Simulation summary

PBEsol gives stannite Cu2CdSnSe4 (I-42m) an enthalpy of formation of -0.34 eV atom⁻¹.
r2SCAN+D4 gives Al2Mo3O12 (No. 14) an enthalpy of formation of -2.48 eV atom⁻¹.
r2SCAN0 gives Na2Ta4O11 (R-3c) an average volume per atom of 11.8 A^3/atom. In the lab, it shows a volume of 11.99 Å³/atom (diffraction).
r2SCAN+rVV10 gives A15 Nb3Ge a cohesive energy per atom of 6.44 eV atom⁻¹.
HSE06 gives tetragonal BaWO4 an enthalpy of formation of -2.69 eV atom⁻¹. Measurements on BaWO4 (I41/a) find a formation enthalpy of -407.7 kcal/mol, or -2.947 eV/atom (298 K).
vdW-DF3-opt2 gives rhombohedral CsGeBr3 an enthalpy of formation of -1.16 eV atom⁻¹.
revPBE predicts that zircon-type HoVO4 has an incompressibility of 121 GPa. Experiment gives it a bulk modulus of 143 GPa (powder, high-pressure X-ray diffraction in argon).
SCAN predicts that zircon-type HoPO4 has an elastic tensor component C33 of 384 GPa, an elastic tensor component C44 of 73.2 GPa and an elastic tensor component C66 of 7.8 GPa.
optB86b-vdW gives ZnTe an incompressibility of 46 GPa. In the lab, ZnTe (F-43m) shows a bulk modulus of 50.9 GPa.
MS2 predicts that La3Se4 (No. 220) has a longitudinal velocity of sound of 4.04 km/s, a shear wave velocity of 2.04 km/s and a Debye characteristic temperature of 229 K. Experiment gives it a Debye temperature of 195 K (calorimetric).
HSE06 predicts that CaV2O6 (C2/m) (remark: it relaxed far from the starting structure) has an enthalpy of formation of -2.69 eV atom⁻¹. In the lab, it shows a formation enthalpy of -2335.5 kJ/mol (298 K).
HSEsol gives CdMoTeO6 (No. 113) a cell parameter a of 5.226 Å and a length of lattice vector c of 9.042 Å. In experiments on it, a = 5.284, c = 9.059 Å (powder X-ray diffraction).
r2SCAN+rVV10 predicts that spinel Sn3N4 (Fd-3m) has an enthalpy of formation of -0.02 eV atom⁻¹.
optB86b-vdW gives RhSn2 (No. 140) an enthalpy of formation of -0.40 eV atom⁻¹.
HSEsol gives jamesonite Pb4FeSb6S14 a local spin moment on Fe of 3.45 Bohr magnetons.
HSEsol gives Sm4GaSbS9 (No. 41) (remark: 4f levels left out) a computed direct gap Eg^dir of 3.02 eV. Measurements on Sm4GaSbS9 (Aea2) find a band gap of 2.23 eV (orthorhombic).
BEEF-vdW predicts that full-Heusler Co2FeSi has an average volume per atom of 11.3 A^3/atom.
r2SCAN+rVV10 gives BaMnO3 (No. 186) a local spin moment on Mn of 2.38 Bohr magnetons. As measured, BaMnO3 (P63/mmc) has an ordered moment of 1.31 μB (for Mn, 1.7 K, neutron powder diffraction).
r2SCAN+rVV10 gives Ba2B10O17 (No. 2) a cell parameter a of 6.692 Å, a cell length b of 9.780 Å, a length of lattice vector c of 9.929 Å, a unit-cell parameter α of 77.33 degrees, a beta of 83.54 degrees and an interaxial angle gamma of 73.82 degrees.
r2SCAN+rVV10 gives rocksalt LiBr a highest vibrational frequency at Γ including longitudinal-transverse optical splitting of 344 1/cm and a wavenumber of the LO mode at the zone centre of 344 1/cm. Measurements on LiBr (Fm-3m) find a zone-centre LO phonon of 325 cm⁻¹ (NaCl type, infrared reflectivity oscillator fit).
HISS predicts that Cs2Hg3S4 (No. 72) (structure relaxed with r2SCAN+rVV10) has a computed band gap of 3.36 eV. When Cs2Hg3S4 (Ibam) is measured, the band gap is 2.81 eV (direct).
revPBE+D3 gives VAu2 (Cmcm) a local spin moment on V of 1.77 Bohr magnetons.
PBE0 gives RuIn3 (P42/mnm) an enthalpy of formation of -0.34 eV atom⁻¹.
PBEsol gives LuFeO3 orthoferrite a local spin moment on Fe of 3.43 Bohr magnetons. In experiments on LuFeO3 (P63cm), the ordered moment is 2.84 μB (for Fe, at 6 K, by neutron diffraction, on a bulk sol-gel sample).